## Hg₃Se₄Te₂Zn₃ (space group P3m1, no. 156)
DFT-r2SCAN results
V/N: 28.0 Å³ per atom

## N₂Sc₈Si₃Sn (space group Amm2, no. 38)
PET-OMat-S (machine-learned potential) results
formation energy per atom: -1.01 eV atom⁻¹

## BaCaIn₂Rh₄ (space group P2/m, no. 10)
PET-OMat-S (machine-learned potential) results
lowest zone-center optical phonon frequency (negative if imaginary): 21.90 cm⁻¹

## NiPtW₂ (space group Pmm2, no. 25), at a pressure of 2 GPa
DFT-r2SCAN results
V/N: 14.2 Å³ per atom

## NbF5 (space group P4/n)
optB88-vdW results
V/N: 13.5 Å³ per atom
experimental value: NbF5 (C2/m): volume = 14.72 Å³/atom (diffraction)

## Hf₂TaW₆ (space group C2/m, no. 12)
MS2 results
N(E) within ~0.2 eV of E_F: 0.742 states/eV per atom

## Pd₂W₃ (space group I4/mmm, no. 139), +3% equibiaxial strain in (110)
AM05 results
N(E) within ~0.2 eV of E_F: 0.771 states/eV per atom

## Sr5PbS6 (space group P-31m)
WC results
theoretical minimum vertical band gap: 2.664 eV

## H₂I₄KRb (space group I422, no. 97), +3% strain applied along the [100] axis
DFT-HSE06 results
unit-cell parameter c: 27.20 angstrom
crystal density: 3.441 g/cc
avg. NN distance r_NN: 2.370 angstrom
shortest K–neighbor distance in the first coordination shell: 3.722 angstrom
distance from potassium to the furthest atom in its first coordination sphere: 3.888 angstrom
average transverse strain: -0.935 %

## AsBiLa₂O₄Te₂ (space group Amm2, no. 38)
SevenNet-l3i5 (machine-learned potential) results
lowest zone-center optical phonon frequency (negative if imaginary): -76.69 cm⁻¹

## hafnium titanate (space group Pmmn, no. 59)
DFT-HSE06 results
theoretical bandgap energy: 3.72 eV
experimental value: HfTiO4 (orthorhombic, Pbcn): optical gap = 3.42 eV (film, as deposited, indirect allowed transition, XPS Hf:Ti 0.48:0.52, optical absorption)

## ZrTaSnSe6 (space group Cm), on the lattice of ZrTaSnS6
optB86b-vdW results
N(E) within ~0.2 eV of E_F: 0.247 states/eV per atom

## O₆ScY₃ (space group R3, no. 146), under uniaxial strain of +1.6% in the [0001] direction, other dimensions fixed
DFT-r2SCAN results
theoretical minimum vertical band gap: 5.248 eV

## Rh3Co4Pt (space group Pmm2)
SevenNet-0 (machine-learned potential) results
Hill-averaged shear modulus G_H: 58.50 GPa
E_VRH: 161.0 GPa
Voigt-Reuss-Hill Poisson ratio ν_VRH: 0.376
polycrystalline longitudinal sound velocity: 4.973 km s⁻¹
isotropic aggregate V_S: 2.217 km s⁻¹
Debye temperature (elastic): 317.6 K

## CaMn2C2 (space group Fddd), spins ferromagnetic
DFT-PBEsol results
magnetic moment: 0.31 Bohr magnetons per atom

## Cl₈PbSrZn₂ (space group I4̄, no. 82), using the SrCaZn₂Cl₈ cell parameters
DD-r2SCANH results
theoretical bandgap energy: 6.72 eV